Simulation summary

Q: What does DFT (LDA) give for LaInTe₂ (R3m, No. 160)?
A: The volume is 35.0 Å³ per atom.

Task: estimate the DFT (r2SCAN) result for CaMgZn₂Al (I4̄m2, No. 119) (under biaxial strain of +1.5% in the (001) plane).
Answer: volume 20.9 Å³ per atom

Q: What does DFT (PBEsol) give for HgBeC4N4S4 (I-4) (remark: doubtful: two programs disagree under PBEsol)?
A: The volume is 19.5 Å³ per atom.

Task: estimate the SOGGA result for Ruddlesden-Popper Ba2ZrO4 (I4/mmm) (at 9 GPa).
Answer: volume 15.4 Å³ per atom
Experimentally, Ba2ZrO4 (I4/mmm) at ambient pressure has a volume of 17.16 Å³/atom (diffraction).

Task: estimate the DFT (r2SCAN) result for Cd₂HgZn₃Te₆ (P3m1, No. 156).
Answer: volume 31.9 Å³ per atom

Task: estimate the DFT (PBEsol) result for BeCu₂SiTe₄ (I4̄, No. 82).
Answer: volume 24.5 Å³ per atom

Q: What does r2SCAN+rVV10 give for W₂V₃C₅ (P6̄m2, No. 187)?
A: The volume is 9.7 Å³ per atom.

Q: What does DFT (r2SCAN) give for K2TlTaSe4 (I-42m)?
A: The volume is 32.2 Å³ per atom.

Q: What does DFT (PBEsol) give for Ga₃AlN₄ (P4̄3m, No. 215) (uniaxially strained by +0.8% along [001])?
A: The volume is 11.2 Å³ per atom.

Task: estimate the DFT (LDA) result for RbLiZnF6 (P312) (+0.75% uniaxial strain along [0001]).
Answer: volume 13.8 Å³ per atom

Task: estimate the hybrid DFT (HSE06) result for Zn₅NiV₄O₁₆ (C2/m, No. 12).
Answer: volume 11.1 Å³ per atom

Q: What does DFT (r2SCAN) give for Pb3SnSe3Te (R3m)?
A: The volume is 30.3 Å³ per atom.

Q: What does DFT (r2SCAN) give for HgHBr (P1, No. 1)?
A: The volume is 28.1 Å³ per atom.

Q: What does DFT (PBEsol) give for Sn₂Si₃C₃ (Pm, No. 6) (under biaxial strain of -0.5% in the (100) plane)?
A: The volume is 14.8 Å³ per atom.

Q: What does DFT (PBEsol) give for Rb₂PtSe₂ (Immm, No. 71)?
A: The volume is 28.6 Å³ per atom.

Task: estimate the DFT (r2SCAN) result for ZnAl2Te4 (P-42m).
Answer: volume 30.8 Å³ per atom